{"compound": "NbOF3 (niobium oxide trifluoride)", "space_group": "Imm2, No. 44", "method": "HSE06+D3", "volume per atom [Å³/atom]": 13.2}
{"compound": "Ni2Pa3B2N3", "space_group": "I4/mmm, No. 139", "method": "DFT-r2SCAN", "remark": "the magnetic order is undecided", "net magnetic moment μ [μ_B/atom]": 0.07}
{"compound": "TaReO6", "space_group": "R3, No. 146", "method": "r²SCAN+rVV10", "net magnetic moment μ [μ_B/atom]": 0.00}
{"compound": "AgInZrS4", "space_group": "Imma, No. 74", "method": "DFT-PBEsol", "net magnetic moment μ [μ_B/atom]": 0.00}
{"compound": "Lu2MgOs(100) slab", "space_group": "Fm-3m, No. 225", "method": "r²SCAN+rVV10", "WF [eV]": 3.28}
{"compound": "Zr on nitride planes Al·Al·Al·Al·Al·Al·Al·Al·Al·Al·Al·Al·Al·Al on GaN at −2.4% strain, In in channel plane 2", "method": "Our DFT code (LDA)", "remark": "planes in order from the GaN", "minimum buckling height of the nitride planes [Å]": 0.57, "electron gas depth [Å]": 3.40, "subband splitting ΔE [eV]": 1.16}
{"compound": "silicon dimer capped by H2P (left) and F (right)", "method": "Quantum ESPRESSO (PBE, equivalent core)", "Si 2p core-level shift of the right atom [eV]": 1.08}
{"compound": "cubic europium difluoride", "method": "DFT-r2SCAN", "remark": "the magnetic order is undecided", "net magnetic moment μ [μ_B/atom]": 2.33}
{"compound": "CsSn2Br5", "space_group": "I4/mcm, No. 140", "method": "r²SCAN+rVV10", "volume per atom [Å³/atom]": 33.8, "measured": "volume = 34.36 Å³/atom (diffraction)"}
{"compound": "Th2N2Se", "space_group": "P-3m1, No. 164", "method": "r²SCAN+rVV10", "net magnetic moment μ [μ_B/atom]": 0.00}
{"compound": "S-bridged dimer HO–Si–S–Si(O)(O)–OCH3 (strain ε = +0.5%)", "method": "VASP (PBE, initial state)", "O 1s core-level shift [eV]": -0.46, "Si 2p core-level shift of the right atom [eV]": 1.89}
{"compound": "AgZn2InS4", "space_group": "I-4, No. 82", "method": "r²SCAN+rVV10", "formation energy from the elements [eV atom⁻¹]": -0.75}
{"compound": "Cs2Al2Si3O10", "space_group": "Fdd2, No. 43", "method": "DD-r²SCANH with spin-orbit coupling", "calculated E_gap [eV]": 9.17}
{"compound": "pyroxene-type BiGaO3", "method": "DFT-r2SCAN", "volume per atom [Å³/atom]": 13.9}
{"compound": "ordered Mg0.5Zn0.5O", "space_group": "P4/mmm, No. 123", "method": "r²SCAN+rVV10", "volume per atom [Å³/atom]": 9.4}
{"compound": "Li3AgCl4", "space_group": "P-43m, No. 215", "method": "DFT-r2SCAN", "calculated E_gap [eV]": 4.06}
{"compound": "Br|Ge1Si1|CH3 at −1.5% strain with 24×10¹² electrons per cm²", "method": "Our DFT code (LDA, rigid bands)", "energy-gap Stark shift [meV]": 64, "gate bias voltage [V]": 1.31, "capacitive equivalent oxide thickness (CET) [nm]": 1.39}
{"compound": "Ge in Si(001) under −1% strain exposed to Cl at Δμ_Cl = −0.005 eV", "method": "DFT-r2SCAN", "surface free energy [J/m2]": 0.377, "distance from a phase boundary [eV]": 0.98, "ΔE (segregation) [eV]": -0.0330}
{"compound": "CuGaSiSe4", "space_group": "I-4", "system": "(100) surface", "method": "HSE06, with the vacuum from r²SCAN+rVV10", "ionisation potential at the HSE06 level [eV]": 6.58, "E_vac − E_CBM (HSE06, most stable face) [eV]": 3.89}
{"compound": "CsCl-type ruthenium monosilicide(211) slab", "method": "DFT-PBE", "WF [eV]": 4.58}
{"compound": "hexagonal 4H-SiC with Ga at a doping level of 10^16.5 cm⁻³ (growth conditions: 2200 °C, anion share 1)", "method": "Our DFT code (r²SCAN)", "base-10 logarithm of the hole concentration per cm³": 16.25, "acceptor ionisation energy [eV]": 0.183, "dopant chemical potential relative to saturation [eV]": -2.15}
{"compound": "Be-doped (10^18.3 cm⁻³) GaAs alloyed with 10% GaP and grown at 800 °C with an anion share of 0.9", "method": "VASP (PBEsol with hybrid band edges)", "base-10 logarithm of the hole concentration per cm³": 18.28, "log10 of the number of compensating elementary charges per cm³": 16.94, "log₁₀ of the solubility C_sol in cm⁻³": 19.82, "dopant chemical potential relative to saturation [eV]": -0.639}
{"compound": "TlCuBeSe2", "space_group": "I-4m2, No. 119", "method": "r²SCAN+rVV10", "formation energy from the elements [eV atom⁻¹]": -0.46}
{"compound": "TiCo2Ni", "space_group": "P4/mmm, No. 123", "method": "DFT-r2SCAN", "net magnetic moment μ [μ_B/atom]": 0.45}
{"compound": "configuration 530232 of the q = +2 defect formed in α-Al2O3 by adding 1 hafnium, 2 oxygen and 1 hydrogen atoms and removing 1 aluminum", "method": "Our DFT code (PBEsol)", "energy referenced to the starting point [eV]": -1.18}
{"compound": "TaS3", "space_group": "P21/m", "method": "rev-vdW-DF2", "volume per atom [Å³/atom]": 18.1, "measured": "TaS3 (C2/m): volume = 19.46 Å³/atom (293 K, diffraction)"}
{"compound": "Cd-doped InSe (10^17.95 cm⁻³) grown at 650 °C with an anion share of 1", "method": "HSE06 defect energies in mass action", "remark": "in holes, at the solubility limit", "log10 of the doping limit in cm⁻³": 16.53}
{"compound": "NaBaPt(10-10) slab", "space_group": "P6_3/mmc, No. 194", "method": "DFT-PBE", "specific surface energy [J/m2]": 0.19}
{"compound": "CuI with 20% CuBr, doped with 10^16.5 cm⁻³ S, grown at 350 °C with anion share 0.81", "method": "HSE (33% exact exchange) with PBEsol spin-orbit shift", "acceptor ionisation energy [eV]": 0.400}
{"compound": "L12 Pt3Sn", "method": "r²SCAN+rVV10", "calculated E_gap [eV]": 0.00}
{"compound": "BaMgSn", "space_group": "P4/nmm, No. 129", "method": "DFT-r2SCAN", "calculated E_gap [eV]": 0.00}
{"compound": "Mo3P7", "space_group": "Im-3m, No. 229", "method": "DFT-r2SCAN", "mass density [g/cm³]": 5.52, "cohesive energy (E_coh) [eV atom⁻¹]": 4.38, "N(E_F) [per eV per atom]": 0.287}